Calculated properties

Task: estimate the DFT (r2SCAN) result for Sr2NdSbO6 (P2_1/c, #14).
Answer: shear modulus 67 GPa and Young's modulus 173 GPa

Q: What does DFT (r2SCAN) give for MgTiO3 (P2_1/c, #14)?
A: The volume is 9.9 Å³ per atom.
Experiment gives MgTiO3 (R-3) a volume of 10.26 Å³/atom (diffraction).

Q: What does hybrid DFT (HSE06) give for ordered Mg0.75Cd0.125Zn0.125O (Fm-3m, #225)?
A: The volume is 9.9 Å³ per atom.

Q: What does DFT (r2SCAN) give for the (01-12) surface plane of ScSbO3 (R3m, #160)?
A: The surface energy is 0.97 J/m².

Q: What does r²SCAN+rVV10 give for InHF2 (Pnma)?
A: The calculated band gap is 2.37 eV.

Task: estimate the DFT (r2SCAN) result for Rh5Cd2SiB2 (P4/mbm).
Answer: volume 12.9 Å³ per atom

Q: What does DFT (r2SCAN) give for RhPd4ZnI (P4/mmm, #123)?
A: The energy of formation is -0.12 eV per atom.

Task: estimate the DFT (r2SCAN) result for LaCu11Ga (C2/m, #12).
Answer: energy of formation -0.10 eV per atom

Task: estimate the RPBE result for the (0 0 1) surface plane of ScCoSi (P4/nmm, #129).
Answer: adsorption energy of whole N2 in RPBE -0.31 eV

Task: estimate the hybrid DFT (HSE06) result for BP (R3m, #160).
Answer: calculated least direct gap 3.84 eV and density 3.00 g/cm³
Experiment gives BP (F-43m) a smallest direct gap of 4.25 eV (film, photo- and electroreflectance). Experiment gives BP (cubic, F-43m) a density of 2.97 g/cm³ (theoretical density).

Task: estimate the RPA, on RPBE's structures result for the (10-10) surface plane of ReIrAl3 (P3m1, #156).
Answer: adsorption energy of CO in the RPA -1.79 eV

Q: What does r²SCAN+rVV10 give for the (011) surface of YIn30MoSe40S8 (P1)?
A: The surface energy is 0.40 J/m².

Q: What does DFT (r2SCAN) give for Mn5GaN2 (Cmmm, #65)?
A: The shear modulus is 70 GPa and the Young's modulus is 174 GPa.

Q: What does DFT (r2SCAN) give for Mn2GaC (R-3m, #166)?
A: The net moment is 0.00 μB per atom.

Task: estimate the DFT (r2SCAN) result for Th4ZrAgIn2 (I4/mcm, #140).
Answer: density 10.20 g/cm³, cohesive energy 4.86 eV/atom and states at Fermi level 1.107 per eV per atom

Q: What does DFT (r2SCAN) give for Ho2Ni12As7 (P-6, #174)?
A: The shear modulus is 53 GPa and the Young's modulus is 144 GPa.

Task: estimate the r²SCAN+D4 result for LiSiO(OH)3 (Pc, #7).
Answer: shear modulus 29 GPa and Young's modulus 73 GPa

Task: estimate the DFT (r2SCAN) result for the (1 1 0) surface plane of CaCdHfS4 (P4_122, #91) (remark: may be polar).
Answer: surface energy 0.70 J/m²

Task: estimate the r²SCAN+rVV10 result for Cs2Cd2AsI3 (P-4m2, #115).
Answer: energy of formation -1.07 eV per atom

Q: What does DFT (r2SCAN) give for the (1 0 1) surface plane of Ti4WC4N (C2/m, #12)?
A: The surface energy is 1.63 J/m².

Task: estimate the hybrid DFT (HSE06) result for MoSi7Se8S8 (P1, #1).
Answer: calculated band gap 1.70 eV

Task: estimate the r²SCAN, at 300 K with vibrations result for Ti2NbAu2B4 (P-3, #147).
Answer: volume at 300 K with vibrations by r2SCAN 11.92 Å³ per atom

Task: estimate the r²SCANh result for Cu8HgCd15In7BS32 (P1, #1).
Answer: volume 22.7 Å³ per atom

Q: What does HSE06+D3 give for As23Se2S24Br23 (P1)?
A: The net moment is 0.00 μB per atom.